## ordered Sr₀.₅Ca₂.₅Zn₂Ga in P3m1
DFT (r2SCAN) results
cell volume per atom: 25 Å³ per atom

## Ag1 Al4 Pd3 Y2 in P4̄m2, neutral missing Pd atom (v_Pd) (4-fold site), 30-atom supercell, elemental reference states
hybrid DFT (HSE06) results
remark: doubtful: it includes the strain energy of another functional's geometry
formation enthalpy: 2.6 eV

## Y3Ag3Ga8 in C2/m, La substituting for Y (17-fold site), 1 in 6
AM05 results
remark: doubtful: it includes the strain energy of another functional's geometry
energy of substitution: 0.1 eV

## Rh1 V8 in I4/mmm, neutral missing vanadium atom (Va_V) (next to 2 Rh and 6 V), simulation box of 27 atoms
DFT (PBEsol) results
DOS near E_F (about ±0.4 eV): 1.213 states/eV per atom

## As1 Ga1 Na1 (001) surface in C2/m, slab thickness = 14.2 Å
TASK results
ionisation energy: 2.4 eV

## Cr1 Pd3 Ti4 (110) surface in P4/mmm, slab thickness = 10.3 Å
DFT (PBEsol) results
DOS near E_F (about ±0.2 eV): 1.212 states/eV per atom
spin polarisation in the vicinity of the Fermi level: -9.82 %
maximum site-projected spin moment: 1.203 μ_B

## KNbO3 in Pm, Zr substituting for K, 1 in 6
r2SCAN-L results
remark: doubtful: the moment doesn't fit the electron count, so bands are partly filled on this k-mesh
total spin magnetic moment of the cell: 0.667 μ_B
maximum site-projected spin moment: 0.117 μ_B

## ordered Hf₀.₄Zr₀.₄Ti₀.₂Se₂ in P3m1, neutral Ti-on-Hf antisite (Ti_Hf) (site 1 of 2), 45-atom supercell, elemental reference states
rVV10 results
formation enthalpy: 0.7 eV

## Ag1 Al7 Ca2 in P4mm, neutral Al-on-Ag antisite (Al_Ag), simulation box of 40 atoms
DFT (r2SCAN) results
average outward displacement of the defect's nearest neighbors: 0.043 Å
largest displacement of a host atom: 0.047 Å

## Mg4IrCu in P4/mmm, (110) surface, 9.1 Å film
HSE03 results
DOS near E_F (about ±0.2 eV): 0.394 states/eV per atom

## Lu2 Pd1 Pt1 Si2 in Pc
BEEF-vdW results
DOS near E_F (about ±0.4 eV): 0.559 states/eV per atom

## CaCu2O4 in Pmna, Hg substituting for Cu, 1 in 8
PET-OMat-S (machine-learned potential) results
energy of substitution: 1.9 eV

## Cu3 La4 Ru1 in Pmm2
DFT (r2SCAN) results
DOS near E_F (about ±0.4 eV): 0.799 states/eV per atom
modulus of rigidity (Hill average): 14.28 GPa
Hill-averaged Young's modulus: 39.39 GPa
isotropic Poisson ratio (VRH): 0.379
polycrystalline longitudinal sound velocity: 3.208 km s⁻¹
isotropic aggregate V_S: 1.416 km s⁻¹

## ordered Sn₀.₅Ge₀.₅S₀.₁₂₅Se₀.₈₇₅ in Pm
DD-RSH-CAM results
calculated largest energy gap near the Fermi level: 0.927 eV
calculated energy separation between the highest filled and lowest empty states: 0.927 eV

## CsNaCd2Sb2 in P-3m1
DFT (r2SCAN) results
formation energy per atom: -0.5 eV atom⁻¹

## BaSrPtO3 in C2/m
DFT (PBEsol) results
cell volume per atom: 16 Å³ per atom

## Cu2 Mg1 Y2 (100) surface in P4/mbm, slab thickness = 7.6 Å
PET-OMAD-S (machine-learned potential) results
surface energy: 1.2 J m-2

## Cs4RhO4 in C2/m
HISS results
magnetic moment: 0.3 μB per atom

## Co1 Hf1 Ru1 Sc1 in P4mm, Nb substituting for Hf (Nb_Hf), 1-in-8 replacement
DFT (PBEsol) results
energy of substitution: 0.8 eV

## As3 La8 Pt1 Te4 in R3̄m, Br substituting for Te (Br_Te) (site 1 of 2), 1-in-8 replacement
DFT (r2SCAN) results
energy of substitution: 0.2 eV

## Mo1 Te2 in P6̄m2, two-dimensional (2D) nanosheet, thickness 1 layer
hybrid DFT (HSE06) results
calculated direct band gap: 1.479 eV
directional harmonic mean hole mass ⟨1/m_h*⟩⁻¹: 0.559 mₑ
observed: bulk Mo1 Te2 (P63/mmc): smallest direct gap = 1.03 eV (room-temperature photoluminescence)

## Hf2 N4 Ti1 V1 (112̄0) surface in R3̄m, slab thickness = 7.7 Å
hybrid DFT (HSE06) results
DOS near E_F (about ±0.2 eV): 0.230 states/eV per atom
spin polarisation in the vicinity of the Fermi level: -36.48 %
maximum site-projected spin moment: 1.485 μ_B

## Ge5 Si7 in Pm, C substituting for Ge (C_Ge) (site 1 of 5), 1-in-10 replacement
SG4 results
remark: doubtful: it includes the strain energy of another functional's geometry
energy of substitution: 1.3 eV

## perovskite CuSeO₃ in Pnma
PBEsol+SOC results
maximum site-projected spin moment: 0.578 μ_B
maximum on-site orbital magnetic moment (absolute value): 0.057 μ_B
observed: CuSeO3 (monoclinic, P21/c): ordered moment = 0.46 μB (for Cu, 1.5 K, neutron diffraction)

## Ag1 Cl6 Na2 Sb1 in R3, neutral missing Na atom (v_Na) (site 1 of 2), simulation box of 40 atoms
optB88-vdW results
calculated largest energy gap near the Fermi level: 2.200 eV
calculated energy separation between the highest filled and lowest empty states: 0.000 eV

## K2CdSbH in P21/m, (100) surface, 7.1 Å film
DFT (PBEsol) results
E_vac − E_CBM: 1.3 eV

## As1 Ir1 Zr1 (100) surface in Imm2, slab thickness = 4.1 Å
vdW-DF-cx results
remark: doubtful: it includes the strain energy of another functional's geometry
surface energy: 1.9 J m-2

## Te5 V1, Br substituting for Te (Br_Te) (6-fold site) in a sheet, 1-in-30 replacement
DFT (LDA) results
DOS near E_F (about ±0.4 eV): 0.448 states/eV per atom
spin polarisation in the vicinity of the Fermi level: 49.85 %
total spin magnetic moment of the cell: 6.198 μ_B
maximum site-projected spin moment: 1.623 μ_B

## Al2 Cd1 O6 Sn1 in P3̄m1, neutral missing O atom (v_O) (next to 1 Al), 30-atom supercell, elemental reference states
LAK results
remark: doubtful: it includes the strain energy of another functional's geometry
formation enthalpy: 3.1 eV

## Ca2 Ga4 Pt1 Zn3 in P4̄m2, Na substituting for Ca (Na_Ca), 1-in-8 replacement
DFT (PBEsol) results
remark: doubtful
energy of substitution: 1.6 eV

## O4 V1 Zn2 in Imma, Li substituting for Zn (Li_Zn) (4-fold site), 1-in-8 replacement
hybrid DFT (HSE06) results
calculated energy separation between the highest filled and lowest empty states: 1.169 eV
total spin magnetic moment of the cell: 3 μ_B
maximum site-projected spin moment: 0.831 μ_B

## ordered K₁.₂₅Na₀.₇₅O in Imm2
GW (G0W0 from r2SCAN) results
calculated band-gap energy: 2.1 eV